Simulation summary

With r2SCAN, we obtain for A15 V3Sb (Pm-3n, no. 223) an average volume per atom of 14.7 Å³/atom. In experiments on V3Sb (Pm-3n), the volume is 15.07 Å³/atom (diffraction). With r2SCAN+SOC, we obtain for Al1 Ga1 Hf1 (Pmma, no. 51) an average volume per atom of 17.2 Å³/atom. Calculations on AlBr2 (C2/m) with LDA (remark: doubtful: it relaxed to a cell whose proportions differ from the given one's by over 8%) yield an average volume per atom of 29.6 Å³/atom. Calculations on Mn2 Ta3 (R-3m, no. 166) with HSE06 yield an average volume per atom of 15.1 Å³/atom.